r²SCAN+rVV10 gives LiCrO2 (space group P63mc) a maximum local moment m$_{max}$ of 2.35 μ_B, a magnetization of 0.00 T and an energy by which FM order is favored over the best competing order of -91 meV per magnetic atom. Measurements on LiCrO2 (R-3m) find an ordered moment of 2.68 μB (for Cr, give or take 0.13). r²SCAN+D4 gives phosphoryl fluoride (POF$_3$) (space group P2$_1$/c, No. 14) a calculated density of 2.48 g/cc and an energy relative to competing phases of 21 meV/atom. As measured, POF3 (phase not stated) has a density of 1.7 g/cm³ (at the melting point). PBE predicts that Cd$_2$P$_3$I (space group C2/c, No. 15) has a V/N of 24.7 Å3/atom. In experiments on Cd2P3I (Cc), the volume is 23.74 Å³/atom (diffraction). r²SCAN gives Ti2SnB (space group R-3m) a V/N of 15.3 Å3/atom. r²SCAN gives Li2NpSe3 (space group Cmmm) a ΔE$_f$ of -1.55 eV atom⁻¹. r²SCAN predicts that BaSiB2O6 (space group P21/c) has a calculated density of 4.02 g/cc, an energy relative to competing phases of 48 meV/atom and an E$_{coh}$ per atom of 6.54 eV atom⁻¹. r²SCAN predicts that LiMnNiGe (space group F$\bar{4}$3m, No. 216) has a calculated band gap of 0.00 eV. r²SCAN+rVV10 gives Mn$_5$AlTe$_8$ (space group P3m1, No. 156) a magnetic moment of 0.00 μB per atom. r²SCAN predicts that CaMg$_3$SiN$_4$ (space group I4$_1$/a, No. 88) has a calculated minimum direct band gap of 3.27 eV. HSEsol gives BeAl2Sb2Te (space group Imm2) a calculated minimum direct band gap of 1.86 eV, a calculated density of 4.54 g/cc and an energy relative to competing phases of 47 meV/atom. r²SCAN gives potassium plumbate (K$_2$PbO$_3$) (space group P6$_3$/mcm, No. 193) a V/N of 16.2 Å3/atom. In the lab, it shows a volume of 15.87 Å³/atom (diffraction). r²SCAN predicts that CsCl-type LaIn (space group Pm$\bar{3}$m, No. 221) has a calculated density of 6.80 g/cc, an E$_{coh}$ per atom of 3.81 eV atom⁻¹ and a D(E$_F$) of 0.42 per eV per atom.